Calculated properties

We ran r2SCAN+rVV10 with HSE06 band edges on Pnma PbCl2(001) on P63/mmc WSe2(0001) and found that its band offset VBM(PbCl2) − VBM(WSe2) is -2.08 eV and its band offset CBM(PbCl2) − CBM(WSe2) is 0.767 eV.
When CaYNi in No. 63 (partner: Ru(0001), face: (0 1 0)) is calculated with a learned potential, on a structure that it relaxed and DFT didn't, the adhesion work with the ruthenium (0001) surface predicted by a machine-learned interatomic potential on its own optimized geometry, without DFT optimization is 2.26 J/m2, the wetting ratio W_ad/2γ with Ru(0001) (ML potential at its own optimized geometry, not DFT-optimized) is 0.347 and the interfacial energy γ_int against Ru(0001) computed and optimized with a machine learning interatomic potential without DFT optimization is 1.48 J/m2.
In the lab, the interface of Ge with GaP shows a valence band offset of 0.8 eV (Ge's edge is the higher, photoemission) and a conduction band offset of 0.77 eV (in size, (110) face, amorphous Ge on GaP(110), photoemission). We ran r2SCAN+rVV10 with HSE06 band edges on Ge (110) [Fd-3m]/GaP (110) [F-43m] and found that its band offset VBM(Ge) − VBM(GaP) is 1.23 eV and its band offset CBM(Ge) − CBM(GaP) is -0.313 eV.
We ran r2SCAN+rVV10 on Pt (111) deposited on HfO2 (001) (tetragonal zirconia type) (remark: this method failed a lab check: a work of adhesion's change between two substrates) and found that its separation work is 1.38 J/m2, its work of adhesion (limited to the metal's work of cohesion) is 1.38 J/m2 and its Young's contact angle is 110 deg.
We ran r2SCAN+rVV10 with HSE06 band edges on 1L-WSi2N4/Ti3C2Cl2 (remark: this method failed a lab check: a barrier's change between two contacts, against spectra) and found that its n-type barrier height is 1.88 eV and its p-type barrier height is 0.818 eV.
We ran r2SCAN+rVV10 with HSE06 band edges on BaAgP (0001) [P63/mmc]/Si (111) [Fd-3m] and found that its band offset VBM(BaAgP) − VBM(Si) is 0.482 eV and its band offset CBM(BaAgP) − CBM(Si) is 0.102 eV.
We ran r2SCAN+rVV10 with HSE06 band edges on InOCl/PtSTe bilayer (remark: this method failed a lab check: barrier for holes) and found that its band offset VBM(PtSTe) − VBM(InOCl) is 3.68 eV.
When HfGeTe4 (010) [Cmc21]/SiGe (110) [F-43m] is calculated with r2SCAN+rVV10 with HSE06 band edges, the band offset VBM(HfGeTe4) − VBM(SiGe) is -0.154 eV and the band offset CBM(HfGeTe4) − CBM(SiGe) is -0.510 eV.
When AlSi on amorphous ZrO2 is calculated with r2SCAN with HSE06 band edges (remark: a learned potential made the glass; doubtful), the p-type barrier height is 4.24 eV.
We ran r2SCAN+rVV10 on ZnGa2O4 (100) [Fd-3m] covered by Au (100) [Fm-3m] and found that its smallest cross-interface atomic separation is 2.23 angstrom.
We ran r2SCAN+rVV10 on MgI2/WSi2N4 bilayer and found that its interlayer binding energy is 13.4 meV/Å², its vdW gap width is 3.58 angstrom and its interfacial dipole is 0.0389 eV.
When Ge (111) [Fd-3m] covered by CdBr2 (0001) [P63mc] [4H polytype] is calculated with r2SCAN+rVV10, the ideal work of separation (W_sep) is 0.369 J/m2, the smallest cross-interface atomic separation is 3.66 angstrom and the interfacial dipole is -0.147 eV.
When GaPO4 (10-12) [P3121]/Sr4As2O (001) [I4/mmm] is calculated with r2SCAN+rVV10 with HSE06 band edges, the band offset VBM(GaPO4) − VBM(Sr4As2O) is -4.21 eV and the band offset CBM(GaPO4) − CBM(Sr4As2O) is 0.758 eV.
When LiNbO3 (R3c) is measured, the volume is 10.55 Å³/atom (diffraction). We ran r²SCAN on rhombohedral LiNbO3 in No. 161 and found that its volume is 10.6 Å3/atom.
We ran r2SCAN+rVV10 on Pnma ThSe2(001) on P4/nmm NaMgAs(001), fit 2 and found that its ideal work of separation (W_sep) is 0.611 J/m2, its smallest cross-interface atomic separation is 2.63 angstrom and its interfacial dipole is 2.46 eV.
We ran r2SCAN+rVV10 on MoP (10-10) [P-6m2] covered by Ta2Se3 (10-1) [P21/m] and found that its ideal work of separation (W_sep) is 0.577 J/m2, its smallest cross-interface atomic separation is 2.51 angstrom and its ΔΦ (Ta2Se3 relative to MoP) is -0.857 eV.
We ran r2SCAN+rVV10 with HSE06 band edges on Fm-3m CaO(100) on Pnma Sr3SiO(001) and found that its band offset VBM(CaO) − VBM(Sr3SiO) is -3.93 eV and its band offset CBM(CaO) − CBM(Sr3SiO) is 0.702 eV.
We ran r2SCAN+rVV10 on ZnTe (100) [F-43m] covered by PaAs2 (001) [P4/nmm] (remark: this method failed a lab check: work of separation) and found that its ideal work of separation (W_sep) is 0.469 J/m2.
When CH on ZrSe2 is calculated with HSE06 with r2SCAN's spin-orbit shift (remark: unreliable, as it has next to no gap), the theoretical bandgap of ZrSe2 is 1.08 eV and the theoretical bandgap of CH is 4.32 eV.
We ran r²SCAN on a (010) slab of InB3O6 in No. 72 and found that its surface formation energy is 0.55 J/m2.
When PtO2/HfS3 bilayer is calculated with r2SCAN+rVV10 with HSE06 band edges, the band offset CBM(PtO2) − CBM(HfS3) is -0.0862 eV.
When R-3m Sb2Te3(0001) on F-43m BeSe(110) is calculated with r2SCAN+rVV10 with HSE06 band edges, the band offset VBM(Sb2Te3) − VBM(BeSe) is 1.65 eV and the band offset CBM(Sb2Te3) − CBM(BeSe) is -1.47 eV.
When Au (100) [Fm-3m] deposited on KBr (100) [Fm-3m] is calculated with r2SCAN+rVV10 with HSE06 band edges (remark: this method failed a lab check: a barrier's change between two metals on one substrate), the n-type barrier height is 2.81 eV and the p-type barrier height is 2.71 eV.
We ran r2SCAN+rVV10 on InP (110) [F-43m] covered by KErTe2 (10-11) [R-3m] and found that its ideal work of separation (W_sep) is 0.417 J/m2, its smallest cross-interface atomic separation is 2.50 angstrom and its interfacial dipole is -1.13 eV.
When Fm-3m RbH(100) on I-42d CdSnP2(100) is calculated with r2SCAN+rVV10 with HSE06 band edges, the band offset VBM(RbH) − VBM(CdSnP2) is -1.38 eV and the band offset CBM(RbH) − CBM(CdSnP2) is 1.32 eV.
We ran r²SCAN on cubic pyrochlore Ca2Nb2O7 and found that its G is 101 GPa and its Young modulus is 248 GPa.
When Im-3m Ta(110) on I-42d SiO2(110), fit 4 is calculated with r2SCAN+rVV10 with HSE06 band edges (remark: this method failed a lab check: a barrier's change between two metals on one substrate), the n-type barrier height is 2.97 eV and the p-type barrier height is 4.85 eV.
When the Cd0.625Zn0.375Se/Cd0.0625Mg0.9375S0.4375Se0.5625 interface, strained to InP (001) is calculated with HSE06 + SOC, the band offset CBM(Cd0.0625Mg0.9375S0.4375Se0.5625) − CBM(Zn0.375Cd0.625Se) is 0.992 eV, the band offset VBM(Zn0.375Cd0.625Se) − VBM(Cd0.0625Mg0.9375S0.4375Se0.5625) is 0.959 eV, the theoretical bandgap of Cd0.625Zn0.375Se is 1.62 eV and the theoretical bandgap of Cd0.0625Mg0.9375S0.4375Se0.5625 is 3.57 eV.
When AlAs (001) with a Ti overlayer is calculated with r²SCAN, the interface energy is -0.239 J/m2.
When R-3m CuGaO2(01-12) on F-43m CdS(110), fit 2 is calculated with r2SCAN+rVV10, the ideal work of separation (W_sep) is 0.545 J/m2, the smallest cross-interface atomic separation is 2.32 angstrom and the interfacial dipole is -0.0570 eV.
We ran r2SCAN+rVV10 on W0.5Mo0.5Se2/PbI2 bilayer and found that its interlayer binding energy is 11.9 meV/Å², its vdW gap width is 3.63 angstrom and its interfacial dipole is 0.0564 eV.
When Nb (110) [Im-3m] deposited on ScAlO3 (100) [Pnma] is calculated with r2SCAN+rVV10 with HSE06 band edges (remark: this method failed a lab check: a barrier's change between two metals on one substrate), the n-type barrier height is 1.91 eV and the p-type barrier height is 4.62 eV.